Within DFT (LDA), Tl6SeI5 in P1 (middle pair) (remark: doubtful: it includes the strain energy of another functional's geometry) is found to have an interaction energy of the pair (negative for attraction) of -0.475 eV.

Within DFT-r2SCAN, TiO2(B) in C2/m, monoclinic is found to have a calculated band gap of 3.19 eV. In the lab, TiO2 (C2/m) shows a band gap of 3.0 eV (TiO2 (B), n-type).

Hf1 S4 Sn1 (110) in Imma, orthorhombic (10.4 Å thin film) was studied in DFT (LDA), where its ionization potential equals 6.34 eV.

Se substituting for Cl in CsLaAsCl in R3m (1 in 7) was studied in DFT-PBEsol, where its lattice constant a equals 4.429 Å, its lattice constant c equals 24.56 Å, its mean distance from the doped site to its 3 nearest neighbours equals 3.030 Å and its change in volume per atom equals 0.205 %.

alpha-NaAlO2 (11-20) (5.7 Å thin film) was studied in DFT-PBEsol, where its surface energy equals 1.37 J/m².

Within PET-OMAD-S (machine-learned potential), InAlN2 in Pmn21 is found to have an elastic Debye temperature of 549.2 K.

C1 Mg1 O3 (110) in Pnma, orthorhombic (4.7 Å thin film) was studied in DFT (LDA) (remark: doubtful: it includes the strain energy of another functional's geometry), where its surface energy equals 0.93 J/m².

Within rev-vdW-DF2, zinc-blende TaC (remark: doubtful: it includes the strain energy of another functional's geometry) is found to have an energy of formation of -0.11 eV per atom. Experiment gives TaC (rock-salt, Fm-3m) a formation enthalpy of -144.8 kJ/mol (298 K).

Within DFT-PBE, a 2D sheet of ordered W0.25Mo0.75S2 in Cm, monoclinic (2 monolayers) (remark: doubtful) is found to have an ionization potential of 5.32 eV.

Zr3SnO8 in I-42m was studied in DFT-r2SCAN, where its volume equals 11.4 Å³ per atom.

Cd substituting for In in InGaAlP3 in P3m1 (1 in 4) was studied in DFT-PBE, where its lattice constant a equals 3.970 Å, its lattice constant c equals 9.907 Å, its mean distance from the doped site to its 4 nearest neighbours equals 2.531 Å and its change in volume per atom equals -0.445 %.

The (111) surface of VIr3 in Pm-3m (8.8 Å film) was studied in DFT-PBEsol, where its calculated band gap equals 0.00 eV.

A 2D sheet of Sb2 Se3 in Pnma, orthorhombic (2 monolayers) was studied in SevenNet-0+D3(BJ) (machine-learned potential), where its cleavage energy equals 0.50 J/m².

A neutral Ag vacancy (site 1 of 3) in Au3Ag3In2 in P2 (32-atom cell, from the pure elements) was studied in DFT-r2SCAN, where its defect formation energy equals 0.37 eV.

Hg substituting for In in InGa2AlSb4 in Pm (1 in 4) was studied in DFT-PBE, where its lattice constant a equals 7.362 Å, its lattice constant b equals 4.405 Å, its lattice constant c equals 7.737 Å, its mean distance from the doped site to its 4 nearest neighbours equals 2.803 Å and its change in volume per atom equals -0.953 %.

Nb1 Sc1 Si2 in Pmn2_1, orthorhombic (ε_biaxial = -2.4%, strain plane (010) in the ordered-cell basis) was studied in DFT-PBE, where its calculated gap between filled and empty levels equals 0.000 eV.

K1 Ni2 Se2 in I4/mmm, tetragonal was studied in BLYP, where its density of states within about 0.2 eV of the Fermi level equals 1.386 states/eV per atom.

Within PBE+D3(BJ), CdCl2 in R-3m is found to have a calculated smallest direct gap of 3.620 eV. Experimentally, it has a band gap of 6.4 eV (single crystal, near-normal-incidence reflectance).

A 2D sheet of Br1 P1 Pt1 in P3m1, trigonal (5 monolayers) was studied in optB88-vdW (remark: doubtful), where its electron affinity equals 4.84 eV.

Within PET-OMAD-S+D3(BJ) (machine-learned potential), ordered Al0.75Ga0.25P in P-43m, cubic is found to have an energy of formation of -0.47 eV per atom.

Within SevenNet-0 (machine-learned potential), a neutral selenium-site vacancy (VSe) in ordered Hg0.5Zn0.5S0.5Se0.5 in R3m, rhombohedral (relative to the pure elements, supercell of 28 atoms) is found to have a defect formation energy of 2.04 eV.

ordered PtGe0.5Si0.5 (100) in Pmn2_1, orthorhombic (3.6 Å thin film) was studied in DFT-PBE, where its work function equals 4.72 eV.

Within optB86b-vdW, rock-salt CdO (001) (14.1 Å thin film) is found to have a work function of 5.08 eV.

The (001) surface of Co in Fm-3m (15.7 Å film) was studied in MACE-MPA-0 (machine-learned potential), where its surface energy equals 2.61 J/m². Measurements on Co (Fm-3m) find a mean surface energy of 1.95 J/m² (solid-vapour, near melting point).

ordered Zr0.5Ti0.5Si (010) in Pmc2_1, orthorhombic (5.1 Å thin film) was studied in DFT-PBEsol, where its surface energy equals 2.50 J/m².

Zn substituting for Cu in CuZr2 in I4/mmm (1 in 9) was studied in DFT (LDA) (remark: doubtful: it includes the strain energy of another functional's geometry), where its substitution energy equals -0.18 eV.

As1 Br1 Zn2 (11-20) in R3m, rhombohedral (8.1 Å thin film) was studied in r2SCAN+rVV10, where its ionization potential equals 5.52 eV.

Within DFT-r2SCAN, alpha-quartz GeO2 (0001) (7.7 Å thin film) is found to have an ionization potential of 8.66 eV.

Within r2SCAN+D3(BJ)-ATM, an aluminum-for-cadmium substitution (AlCd) in Cd1 S1 Te5 Zn5 in P3m1, trigonal (1/4 substitution) (remark: doubtful: it includes the strain energy of another functional's geometry) is found to have a substitution energy of 0.92 eV.

ordered BaHf0.5Zr0.5O3 in P4/mmm, tetragonal was studied in DFT (LDA), where its calculated widest gap near the Fermi level equals 3.206 eV and its calculated gap between filled and empty levels equals 3.206 eV.

Ge1 N4 Si2 in P2_1/m, monoclinic was studied in DFT-PBEsol, where its calculated smallest direct gap equals 3.771 eV.

Within DFT-PBE, B2 C1 Nb1 V2 in P-3m1, trigonal is found to have a density of states within about 0.4 eV of the Fermi level of 0.369 states/eV per atom and an energy of mixing from V2NbC3 and V2NbB3 in the P-3m1 structure of 8.777 meV/atom.